DFT results

formula; space group; case; method; remark; result; observed
SnGe3Pb10; R3m; -; BLYP; -; DOS near EF (about ±0.4 eV) 0.287 states/eV per atom; -
Au₂Pt₇Cu₅W₂; I4̄2m, No. 121; -; DFT (r2SCAN); -; DOS near EF (about ±0.4 eV) 0.612 states/eV per atom; -
Mn₃GeSn₂; P6/mmm, No. 191; ferromagnetic order; PBEsol+SOC; -; "DOS near EF (about ±0.4 eV) 0.670 states/eV per atom; largest local magnetic moment (spin contribution) 2.401 μB; magnitude of the largest atomic orbital magnetic moment 0.026 μB"; -
V₃TiSSe₇; Pm, No. 6; constrained to the TiMo₃SSe₇ lattice; rev-vdW-DF2; -; "DOS near EF (about ±0.4 eV) 0.526 states/eV per atom; near-EF spin polarization 12.65 %; largest local magnetic moment (spin contribution) 0.889 μB"; -
Al₄Pt₉Cu₃; Amm2, No. 38; -; DFT (PBEsol); -; DOS near EF (about ±0.4 eV) 0.357 states/eV per atom; -
V₂CrBaO₈; P3̄m1, No. 164; constrained to the BaMoV₂O₈ lattice; DFT (r2SCAN); -; "DOS near EF (about ±0.4 eV) 0.282 states/eV per atom; near-EF spin polarization 98.51 %; largest local magnetic moment (spin contribution) 2.091 μB"; -
Sn₂CuAu₂Co; C2/m, No. 12; -; DFT (PBEsol); -; "DOS near EF (about ±0.4 eV) 0.641 states/eV per atom; largest local magnetic moment (spin contribution) 0.907 μB"; -
MoW₄TaAs₆; P3m1, No. 156; uniaxial [0001] strain of -0.8%; v2-sregTM; -; DOS near EF (about ±0.4 eV) 0.973 states/eV per atom; -
Ga₂IrO₆; Pnnm, No. 58; uniaxial [100] strain of -2%; DFT (r2SCAN); -; "DOS near EF (about ±0.4 eV) 0.449 states/eV per atom; energy difference ΔE with respect to the unstrained lattice 1.348 meV atom⁻¹; uniaxial stress (+ tensile, − compressive) -1.728 GPa"; -
Ni5Al; Pmmn; -; HISS; doubtful: it relaxed to a cell whose proportions differ from the given one's by over 8%; "DOS near EF (about ±0.4 eV) 0.252 states/eV per atom; near-EF spin polarization -6.68 %; largest local magnetic moment (spin contribution) 0.998 μB"; -
Cu₃NiCo; Cm, No. 8; -; DFT (PBEsol); -; "DOS near EF (about ±0.4 eV) 0.704 states/eV per atom; near-EF spin polarization -47.78 %; largest local magnetic moment (spin contribution) 1.639 μB; ΔE relative to the I4mm configuration 0.698 meV atom⁻¹"; -
hcp Fe; P6₃/mmc, No. 194; parallel spin configuration; DFT (r2SCAN); doubtful: it relaxed to a cell whose proportions differ from the given one's by over 8%; "DOS near EF (about ±0.4 eV) 0.991 states/eV per atom; near-EF spin polarization -73.13 %; largest local magnetic moment (spin contribution) 2.815 μB"; Fe (fcc, Fm-3m): ordered moment = 0.7 μB (for Fe, metastable fcc phase)
CoHf₄P; P4/mcc, No. 124; uniaxial [001] strain of -0.75%; LAK; -; DOS near EF (about ±0.4 eV) 0.823 states/eV per atom; -
Sr2FeWO6; Fm-3m; spins ferromagnetic; PBEsol+SOC; -; "DOS near EF (about ±0.4 eV) 0.409 states/eV per atom; largest local magnetic moment (spin contribution) 1.604 μB; magnitude of the largest atomic orbital magnetic moment 0.088 μB"; Sr2FeWO6 (P21/c): ordered moment = 3.86 μB (for Fe, 10 K, neutron powder diffraction)
Mn2PtAl3; Pmmm; spins up-down-up-down; DFT-LDA; -; "DOS near EF (about ±0.4 eV) 0.621 states/eV per atom; largest local magnetic moment (spin contribution) 1.699 μB"; -
Mo₆Ta₅Nb; Immm, No. 71; shear strain of +3.6% between the [001] and [010] directions; DFT (r2SCAN); -; "DOS near EF (about ±0.4 eV) 0.716 states/eV per atom; energy difference ΔE with respect to the unstrained lattice 3.939 meV atom⁻¹; shear stress component 2.150 GPa"; -
LaY5As6; C2/m; -2% biaxial strain in the (010) plane; DFT (r2SCAN); -; "DOS near EF (about ±0.4 eV) 0.092 states/eV per atom; energy difference ΔE with respect to the unstrained lattice 11.26 meV atom⁻¹; average in-plane stress (tensile positive) -3.566 GPa"; -
GaMg₂; P6̄2c, No. 190; -; OFR2; -; DOS near EF (about ±0.4 eV) 0.330 states/eV per atom; -
SnZrCu₄Se₆; Cm, No. 8; constrained to the Cu₄ZrSnS₆ lattice; DFT (PBEsol); -; DOS near EF (about ±0.4 eV) 0.348 states/eV per atom; -
YC₁₂; Fm3̄m, No. 225; constrained to the YB₁₂ lattice; DFT (PBEsol); -; DOS near EF (about ±0.4 eV) 0.349 states/eV per atom; -
Bi₃Se₃O; P6₃/m, No. 176; -; DFT (r2SCAN); doubtful; DOS near EF (about ±0.4 eV) 0.290 states/eV per atom; -
CaSrSe₄; Cmmm, No. 65; -; DFT (r2SCAN); -; DOS near EF (about ±0.4 eV) 0.334 states/eV per atom; -
Pb₃Ti₅; P6₃/mcm, No. 193; -; DFT-LDA; -; DOS near EF (about ±0.4 eV) 1.074 states/eV per atom; -
AlGaB4; Fddd; -; DFT (r2SCAN); -; "DOS near EF (about ±0.4 eV) 0.130 states/eV per atom; ΔE relative to the Immm configuration 3.448 meV atom⁻¹"; -